According to PBE, orthorhombic V₂C has a unit cell dimension a of 4.547 angstrom, a b-axis length of 5.730 angstrom and a c-axis length of 5.029 angstrom. In experiments on V2C (Pbcn), a = 4.567, b = 5.744, c = 5.026 Å (diffraction, on the paper's own axes).
According to r²SCAN+D3, full-Heusler Co₂MnSi has a spin magnetic moment μS on the cobalt atom of 1.09 μB and a spin magnetic moment μS on the manganese atom of 3.06 μB. When it is measured, the ordered moment is 0.75 μB (Heusler, for Co) and the ordered moment is 3.57 μB (Heusler, for Mn).
At the PBE level, kesterite-type Cu₂ZnGeSe₄ shows a volume per atom of 22.6 Å^3/atom. As measured, Cu2ZnGeSe4 (I-42m) has a volume of 21.73 Å³/atom (diffraction).
According to optB86b-vdW, As1 I3 (space group R3̄) (remark: it relaxed far from the starting structure) has a unit cell dimension a of 7.114 angstrom and a c-axis length of 20.132 angstrom. When it is measured, a = 7.193, c = 21.372 Å.
At the PBE0 level, A15 Nb₃Sn (space group Pm3̄n) shows a volume per atom of 18.4 Å^3/atom. In experiments on Nb3Sn (Pm-3n), the volume is 18.33 Å³/atom (diffraction).
At the PBEsol level, diamond cubic Si shows a compression modulus of 94 GPa. As measured, Si (Fd-3m) has a bulk modulus of 98.8 GPa (300 K).
According to BEEF-vdW, cubic CsPbCl₃ has an E_form of -1.71 eV/atom.
According to PET-OMat (a learned potential that was trained on PBE), at its own relaxed structure and not DFT's, B4 U1 (space group P4/mbm) has a volume per atom of 9.8 Å^3/atom. As measured, it has a volume of 9.97 Å³/atom (diffraction).
According to PBE, Ba2NiWO6 (space group Fm-3m) has a volume per atom of 13.4 Å^3/atom. As measured, it has a volume of 13.11 Å³/atom (diffraction).
According to HISS, Na1 O10 Te4 Y1 (space group P4₂/nbc) (on the r2SCAN structure) has a calculated minimum direct band gap of 5.18 eV.
According to MS2, double perovskite Ca₃WO₆ has an E_form of -2.87 eV/atom. In the lab, it shows a formation enthalpy of -2930 kJ/mol (298 K, thermochemical tables).
At the HSE06 level, rock salt RbBr (space group Fm3̄m) shows a G_iso of 6.68 GPa, a polycrystalline Young's modulus E of 17.0 GPa, an effective isotropic Poisson ratio of 0.275, a C11 of 29.2 GPa, a C12 of 4.4 GPa and a C13 of 4.4 GPa. Measurements on RbBr (Fm-3m) find a shear modulus of 6.46 GPa (rock salt, single crystal, 295 K, Hill average of single-crystal constants, ultrasonic pulse), a Young's modulus of 17 GPa (polycrystal, 298 K), a Poisson's ratio of 0.298 (NaCl structure, polycrystal, 298 K, Voigt-Reuss-Hill average of single-crystal constants, from single-crystal elastic constants), a C11 of 31.5 GPa and a C12 of 4.8 GPa (single crystal).